monoclinic Mg6TeSe5 (C2/m) by HSE06 hybrid DFT (remark: doubtful) -> mean electron effective mass 0.27 electron masses
C6Br4O6Ru2 (C2/m), +1.2% shear strain between [100] and [010] by r2SCAN0+SOC -> computed smallest direct gap 4.499 eV
cubic ScLiRb2H6 (Fm-3m) by HSE12 -> volume 15.2 Å³ per atom
MnZn2 (P4/mmm) by DFT (PBEsol) (remark: not the ground state) -> computed band gap 0.00 eV
triclinic Sn3Ag2GeAs6 (P1) by MACE-MPA-0 (machine-learned potential) -> lowest optical phonon at the zone centre (negative if imaginary) 31.06 cm⁻¹
rhombohedral Zr3PO (R3), R3 ordered phase, 62% dissimilar pairs by r2SCAN meta-GGA -> volume 17.5 Å³ per atom
rhombohedral As4Te3 (R-3m) by DFT-LDA -> volume 24.6 Å³ per atom
triclinic C16H24B2P2 (P-1) by r2SCAN+D3(BJ) -> lattice constant a 6.667 Å, lattice constant b 7.567 Å, lattice constant c 8.978 Å, density 1.221 g/cm³, mean distance to the nearest neighbour 1.155 Å, shortest distance from P to its first shell of neighbours 1.804 Å [measured: a = 6.761, b = 7.616, c = 9.075 Å (single crystal, 99 K, single-crystal X-ray diffraction, on the paper's own axes)]
La4InGaN2 (P-6m2) by r2SCAN meta-GGA (remark: without LO-TO splitting) -> highest zone-center phonon frequency 265 cm⁻¹
monoclinic ZrCu2Sr2Se5 (C2/m) by SCAN+rVV10 -> computed band gap 0.15 eV
orthorhombic Nb4Ti2ZrHfGe4 (Amm2) by r2SCAN meta-GGA -> density of states within about 0.4 eV of the Fermi level 0.528 states/eV per atom
rhombohedral NbFeBiSrO6 (R3), ε_biax = -2.25% in the (0001) plane by mBEEF -> volume 13.2 Å³ per atom
PbSnS3 (Cmcm) by PET-MAD-S 1.6 (machine-learned potential) -> formation energy -0.57 eV per atom
orthorhombic Cd3Pt3La2 (Amm2) by MACE-MPA-0 (machine-learned potential) -> bulk modulus 58 GPa
trigonal NbTi2S3Te3 (P3m1), in the Hf2NbS3Te3 lattice by rev-vdW-DF2 -> computed band gap 0.00 eV
rhombohedral Nb5TiB3 (R3) by PET-OMat-S (machine-learned potential) -> shear modulus (Hill average) 43.81 GPa, Young's modulus (Hill average) 120.9 GPa, elastic constant C11 303.2 GPa, elastic constant C12 113.6 GPa, elastic constant C13 96.57 GPa, elastic constant C33 288.6 GPa